Computed values

Cs2HgTe2 (Pbam, No. 55) (constrained to the Cs2HgSe2 lattice) was studied in DFT-PBEsol (remark: doubtful), where its hole eff. mass (directional harmonic avg.) equals 1.258 m₀. Hf2Zr2NbN5 (R-3m, No. 166) was studied in rSCAN, where its electronic DOS in a window of about ±0.2 eV centered on the Fermi energy equals 0.309 states/eV per atom. Mg2ZnCl6 (C2/m, No. 12) (ε_biax = -2% in the (001) plane) was studied in PBE+D3(BJ), where its longest Cl–neighbour distance in the first coordination sphere equals 2.477 Å and its out-of-plane strain ε⊥ for the (001) orientation equals 1.237 %. Within DFT-PBE, RuCoCu2 (Fm-3m, No. 225) is found to have a magnetic moment of 0.76 μB per atom. Within DFT-PBE, TiN is found to have an electronic DOS in a window of about ±0.2 eV centered on the Fermi energy of 0.425 states/eV per atom and a mean Fermi velocity ⟨vF⟩ of 7.022 10⁵ m/s. Within DFT (LDA), CoAg2Cu (Pmm2) (at 3 GPa) is found to have an electronic DOS in a window of about ±0.2 eV centered on the Fermi energy of 0.931 states/eV per atom, a spin polarization around the Fermi energy of -69.34 % and a largest atomic spin magnetic moment of 1.641 Bohr magnetons. CaBrCl (P2/m, No. 10) (ε_biax = +2.4% in the (001) plane) was studied in PBE+D3(BJ) (remark: doubtful), where its hole eff. mass (directional harmonic avg.) equals 1.473 m₀. InGaAl2O6 (P-3m1, No. 164) was studied in PBE0@PBE, where its calculated bandgap equals 5.08 eV. Ga2Al2N2AsP (P2, No. 3) (ε_biax = +0.5% in the (001) plane) was studied in DFT-PBE (remark: doubtful), where its electronic DOS in a window of about ±0.2 eV centered on the Fermi energy equals 0.102 states/eV per atom. Sc3Ga2N5 (Immm, No. 71) (constrained to the Sc3In2N5 lattice) was studied in DFT-PBEsol, where its calculated bandgap equals 0.93 eV. Sn3S2Se4 (C2/m) (+1.5% biaxial strain in the (100) plane, other dimensions held) was studied in optB88-vdW, where its energy relative to the unstrained structure equals 3.482 meV atom⁻¹ and its average in-plane normal stress (+ tensile, − compressive) equals 1.338 GPa. Within DFT-PBEsol, Ti2W2RuCu3 (I4mm, No. 107) (remark: doubtful: it includes the strain energy of another functional's geometry) is found to have a formation energy per atom of 0.03 eV/atom. Mo3VS7Se (Cm, No. 8) (at 4 gigapascals) was studied in PBE+D3(BJ), where its a-axis lattice constant equals 23.69 Å, its length of lattice vector b equals 3.128 Å, its cell parameter along the c axis equals 5.418 Å, its density equals 5.455 g/cc, its average nearest-neighbor distance ⟨dNN⟩ equals 2.368 Å and its shortest center-to-vertex distance in the Se coordination polyhedron equals 2.447 Å. β-BiI (C2/m, No. 12) ((001)-plane biaxial strain: +4.5%, cell clamped out of plane) was studied in DFT-HSE06, where its calculated bandgap equals 0.91 eV. As measured, BiI (C2/m) has a band gap of 0.12 eV (at 316 K, by angle-resolved photoemission, on a single crystal). HfNbSi2 (Immm, No. 71) was studied in PET-OMat-S (machine-learned potential), where its formation energy per atom equals -0.41 eV/atom. AuSn2 (I4/mmm, No. 139) was studied in r²SCAN+rVV10 (remark: doubtful: the k-mesh, or the interpolation on it, may be too coarse), where its electronic DOS in a window of about ±0.2 eV centered on the Fermi energy equals 0.332 states/eV per atom and its mean Fermi velocity ⟨vF⟩ equals 10.21 10⁵ m/s. Within GFN1-xTB (tight binding), wurtzite GaN (P63mc) is found to have a G_VRH of 52.91 GPa, an E_VRH of 134.4 GPa, a C11 of 175.4 GPa, a C12 of 64.32 GPa, a C13 of 49.33 GPa and a C33 of 201.1 GPa. Measurements on GaN (P63mc) find a shear modulus of 120 GPa (isotropic average), a Young's modulus of 308 GPa (single crystal), a C11 of 390 GPa (wurtzite), a C12 of 145 GPa (wurtzite), a C13 of 106 GPa (wurtzite, single crystal, bulk) and a C33 of 399 GPa (wurtzite). Within DFT-PBE, MnP-type NiGe is found to have an electronic DOS in a window of about ±0.4 eV centered on the Fermi energy of 0.342 states/eV per atom. Within DFT-HSE06, Al2O3 (R-3, No. 148) (-1% uniaxial deformation along [0001]) is found to have a calculated minimum direct band gap of 7.786 eV. Experimentally, unstrained Al2O3 (hR10, R-3c) has a band gap of 8.7 eV (ceramic, >99% purity). Within WC, Ir3NiSi4 (Pm, No. 6) is found to have an electronic DOS in a window of about ±0.2 eV centered on the Fermi energy of 0.247 states/eV per atom. Within rigid-ion Morse (force field), SrTiO3 (R3m) (remark: doubtful: the cell is unstable against strain in DFT) is found to have a bulk elastic modulus of 169 GPa. Measurements on SrTiO3 (Pm-3m) find a bulk modulus of 179 GPa. Within PET-OMAD-S (machine-learned potential), Cs2GeSnCl6 (P4/mmm, No. 123) is found to have a cell volume per atom of 30.9 Å^3/atom. Ba2TiNbS6 (P-3m1, No. 164) (-1.6% uniaxial deformation along [1-100]) was studied in DFT-PBEsol (remark: doubtful), where its electronic DOS in a window of about ±0.2 eV centered on the Fermi energy equals 0.112 states/eV per atom. Sc2CO (P-6m2, No. 187) was studied in DFT-PBE, where its formation energy per atom equals -1.79 eV/atom. BaMg3Al2Nb2O12 (I4mm, No. 107) was studied in DFT-PBEsol, where its lowest zone-centre optic mode frequency (negative when imaginary) equals -175.9 cm^-1. Ti3Co3GeSi2 (P-6, No. 174) was studied in PET-OMat-S (machine-learned potential), where its G_VRH equals 88.97 GPa, its E_VRH equals 227.9 GPa, its C11 equals 276.9 GPa, its C12 equals 106.8 GPa, its C13 equals 133.8 GPa and its C33 equals 258.8 GPa. InGaZnO4 (R3m) (+2% biaxial strain in the (0001) plane, other dimensions held) was studied in DFT-PBEsol, where its CBM effective mass equals 0.17 m₀. When unstrained InGaZnO4 (amorphous) is measured, the electron mass is 0.34 m_e. PdCuNiSn (F-43m) was studied in DFT (LDA), where its electronic DOS in a window of about ±0.2 eV centered on the Fermi energy equals 0.490 states/eV per atom and its mean Fermi velocity ⟨vF⟩ equals 7.153 10⁵ m/s. Within DFT-PBEsol, Mg2SSe (R-3m, No. 166) is found to have a lowest zone-centre optic mode frequency (negative when imaginary) of 135.6 cm^-1. WReS4 (Pm, No. 6) was studied in PBE+rVV10L, where its electronic DOS in a window of about ±0.4 eV centered on the Fermi energy equals 0.299 states/eV per atom. Ti2MnFe (P4/mmm, No. 123) (ε_biax = +2.25% in the (001) plane) was studied in CHGNet 0.3.0 (machine-learned potential), where its cell volume per atom equals 13.3 Å^3/atom. Within DFT-PBEsol, KClF2 (R-3m) is found to have a C33 of 53.25 GPa, a C44 of 11.34 GPa, a Hill-averaged Poisson ratio of 0.362, a polycrystalline longitudinal sound velocity of 3.466 km/s, a polycrystalline transverse sound velocity of 1.611 km/s and a Debye temperature derived from elastic moduli of 208.6 K.